- Ag₂HgGeS₂Te₂ (C2): DFT-HSE06 calculated energy gap 0.76 eV
- In₂B₂N₂SbAs (Cm): HISS calculated energy gap 0.00 eV
- GeSbSe₃ (R3̄), -0.5% [11̄00] uniaxial strain: LAK calculated energy gap 0.56 eV
- Pt₃NbSe₂Te₆ (P3m1): PBEsol+DMFT calculated energy gap 0.00 eV
- ZnTa₂O₆ (zinc tantalate) (P4₂/mnm), -1.5% [001] uniaxial strain: r2SCAN+D3(BJ) calculated energy gap 3.47 eV [experimental value: unstrained ZnTa2O6 (Pbcn): band gap = 4.36 eV]
- brownmillerite Sr2In2O5 (Ima2), -1.2% biaxial strain in the (100) plane: DFT (LDA) calculated energy gap 0.88 eV
- Sr₂SeH₂ (I4/mmm), in the unit cell of Sr₂TeH₂: DFT-HSE06 calculated energy gap 3.06 eV
- EuGe2-type barium disilicide: HSEsol calculated energy gap 0.00 eV [experimental value: BaSi2 (Pnma): band gap = 1.3 eV]
- PbLaS₂F (P4/nmm): DFT-PBEsol calculated energy gap 0.00 eV
- BaSrLa₂Se₆ (Cm): DFT-HSE06 calculated energy gap 3.15 eV
- thortveitite-type scandium pyrogermanate: DFT-HSE06 calculated energy gap 6.33 eV
- Pb₂SnSTe₂ (P3m1), (0001) in-plane biaxial strain of +0.8%: DFT-HSE06 calculated energy gap 0.79 eV
- NaPbIrH6 (P3m1): DD-r2SCANH calculated energy gap 3.46 eV
- TiRh₃ (Pm3̄m): r2SCAN-L calculated energy gap 0.00 eV [experimental value: band gap = 0 eV (a metal, no gap)]
- MgZn2O3 (I-4m2), at 10 GPa: M06-SX calculated energy gap 3.69 eV [experimental value: MgZn2O3 (alloy, P63mc): band gap = 3.99 eV (film, optical transmission)]
- Ta₃Nb₃MoW₂Mn₃ (Imm2): DFT-PBEsol calculated energy gap 0.00 eV
- SnSe (P3m1), +2.4% biaxial strain in the (0001) plane: r2SCAN+rVV10 (remark: doubtful: the gap is so narrow that the bands may be crossed or inverted) calculated energy gap 0.05 eV [experimental value: unstrained SnSe (Pnma): band gap = 0.91 eV (300 K, optical absorption edge)]
- InGa₂AlN₂As₂ (Pm): DFT-PBEsol calculated energy gap 0.00 eV
- LiScC (F4̄3m), -1% [111] uniaxial strain: DFT-HSE06 calculated energy gap 1.70 eV
- Nb2O5 (Ama2): DFT-r2SCAN (remark: doubtful: the cells may differ in a second way, such as a distortion that only some of them made, so their differences needn't come from the stated change) calculated energy gap 3.34 eV [experimental value: Nb2O5 (amorphous): band gap = 3.4 eV]
- CaSn₂Te₃ (Immm), in the unit cell of CaPb₂Te₃: DFT-HSE06 calculated energy gap 0.93 eV
- matlockite-type BaFBr (P4/nmm): DFT-HSE06 calculated energy gap 6.10 eV [experimental value: optical gap = 7.6 eV (excitation spectrum threshold)]
- In₅Sb₃Te₃ (Pmm2): DFT-HSE06 calculated energy gap 0.64 eV
- half-Heusler ZrIrAs: HSE12 calculated energy gap 1.33 eV